Simulation summary

crystal & space group & system & method & ΔE$_f$ [eV atom⁻¹] & experiment \\
\hline
BeAl2O4 & Pnma & - & r2SCAN meta-GGA & -3.23 & formation enthalpy -2301.2 kJ/mol (orthorhombic, 298 K) \\
Au1 Tl1 Y1 & F$\bar{4}$3m, #216 & - & r2SCAN meta-GGA & -0.61 & - \\
PrOS & Cmce & - & HSE06 hybrid DFT & -2.66 & - \\
Na2ZrO3 & C2/m & - & r2SCAN meta-GGA & -2.81 & Na2ZrO3 (C2/c): formation enthalpy -1686 kJ/mol, or -2.913 eV/atom (powder, 298.15 K, hydrofluoric-acid solution calorimetry) \\
Al2H3F3 & R32 & - & r2SCAN meta-GGA & -1.93 & - \\
Al1 H6 Mg1 Na1 & R3, #146 & - & r2SCAN meta-GGA & -0.19 & - \\
Cs1 F5 Pb2 & I4/mmm, #139 & - & r2SCAN meta-GGA & -2.64 & - \\
Ba6 Lu2 O18 W3 & R$\bar{3}$m, #166 & - & r2SCAN meta-GGA & -3.14 & - \\
Ba1 O3 Ti1 & P6$_3$/mmc, #194 & no spin & r2SCAN+rVV10 & -3.45 & Ba1 O3 Ti1 (P4mm): formation enthalpy -3.4405 eV/atom (298 K) \\
Ba2 Pd1 & Fm$\bar{3}$m, #225 & - & r2SCAN+rVV10 & -0.40 & - \\
Ag1 Ba1 Ge2 Sr1 & Cmcm, #63 & - & DFT (PBE) & -0.49 & - \\
Al2 B3 & R$\bar{3}$m, #166 & - & r2SCAN meta-GGA & -0.02 & - \\
ZnMo6S8 & P1 & - & r2SCAN meta-GGA & -0.80 & - \\
Li2 O4 Se1 & I$\bar{4}$2d, #122 & - & r2SCAN meta-GGA & -1.55 & Li2 O4 Se1 (R-3): formation enthalpy -1127.7 kJ/mol (single crystal, 298.15 K, solution calorimetry) \\
Lu1 Si4 Sr1 Y3 & Pmmn, #59 & - & r2SCAN meta-GGA & -0.73 & - \\
I2 Se1 Te2 & R$\bar{3}$m, #166 & - & optB86b-vdW & 0.12 & - \\
Cd1 La2 Se4 & I$\bar{4}$2d, #122 & - & r2SCAN+rVV10 & -1.82 & - \\
I2 Ta1 Te2 & P$\bar{1}$, #2 & - & r2SCAN+rVV10 & -0.37 & - \\
B1 Li1 O4 Si1 & R3, #146 & - & r2SCAN meta-GGA & -2.74 & - \\
N4 Na1 Ta2 Y1 & P2/m, #10 & - & DFT (PBE) & -1.14 & - \\
L12 PtAu3 & Pm-3m & - & r2SCAN+rVV10 & 0.03 & - \\
Au4 Ca3 & Immm, #71 & - & DFT (PBE) & -0.77 & - \\
Mo2N3 & P-3m1 & - & r2SCAN+rVV10 & -0.44 & - \\
CaRhSi & P21/c & - & r2SCAN meta-GGA & -0.85 & - \\